{"formula": "Ba2MgS2Br2", "sg": "Fmmm, orthorhombic", "xc": "DFT (PBEsol)", "calculated energy band gap [eV]": 2.5}
{"formula": "BaAs2P", "sg": "C2/m, monoclinic", "case": "(001)-oriented surface, 9.0 Å film", "xc": "DFT (PBEsol)", "remark": "doubtful: the gap is so narrow that the bands may be crossed or inverted", "calculated energy band gap [eV]": 0.1}
{"formula": "Ir8In", "sg": "I4/mmm, tetragonal", "xc": "hybrid DFT (HSE06)", "calculated energy band gap [eV]": 0.0}
{"formula": "NdP", "sg": "Fm-3m, cubic", "case": "(001)-oriented surface, 11.5 Å film", "xc": "DFT (r2SCAN)", "remark": "doubtful: the cell isn't fully relaxed", "calculated energy band gap [eV]": 0.1}
{"formula": "Cu2In2Sb", "sg": "C2/m, monoclinic", "xc": "hybrid DFT (HSE06)", "calculated energy band gap [eV]": 0.0}
{"formula": "Rh4Cu3Ag2", "sg": "Imm2, orthorhombic", "xc": "DFT (PBEsol)", "calculated energy band gap [eV]": 0.0}
{"formula": "Al4InGaN2As4", "sg": "Cm, monoclinic", "xc": "DFT (PBEsol)", "calculated energy band gap [eV]": 0.0}
{"formula": "RhPtPd2Ga2", "case": "film, in (110) orientation,, about 7 Å thick (on the ordered crystal's own axes), with Sn for the outermost Ga", "xc": "hybrid DFT (HSE06)", "calculated energy band gap [eV]": 0.0}
{"formula": "Sc4Rh2Ga", "sg": "R-3m, rhombohedral", "case": "(0001)-oriented surface, 21.8 Å film", "xc": "DFT (r2SCAN)", "calculated energy band gap [eV]": 0.0}
{"formula": "HgAs2", "sg": "P-3m1, trigonal", "case": "(11-20)-oriented surface, 11.1 Å film", "xc": "DFT (r2SCAN)", "calculated energy band gap [eV]": 0.0}
{"formula": "Sc2AlN3", "case": "film, in (100) orientation,, about 11 Å thick ({211} on the underlying cubic axes), with Ga for the outermost Sc", "xc": "DFT (r2SCAN)", "calculated energy band gap [eV]": 0.0}
{"formula": "CaAg2GeS4", "sg": "I222, orthorhombic", "xc": "r2SCAN+D3(BJ)", "calculated energy band gap [eV]": 0.6}
{"formula": "GaTaO4", "sg": "C2/m, monoclinic", "case": "(001)-oriented surface, 6.4 Å film", "xc": "SOGGA", "calculated energy band gap [eV]": 3.9, "expt.": "bulk GaTaO4 (P2/c): band gap 4.61 eV (powder, diffuse reflectance)"}
{"formula": "Fe2Ge", "sg": "I4/mmm, tetragonal", "xc": "r2SCAN+rVV10", "calculated energy band gap [eV]": 0.0}
{"formula": "Sr4Mg4Ga3Sn", "sg": "Pm", "xc": "DFT (PBEsol)", "calculated energy band gap [eV]": 0.0}
{"formula": "Mg6RhAg2", "sg": "P-3m1", "case": "(0001) surface, 8.7 Å film", "xc": "hybrid DFT (HSE06)", "calculated energy band gap [eV]": 0.0}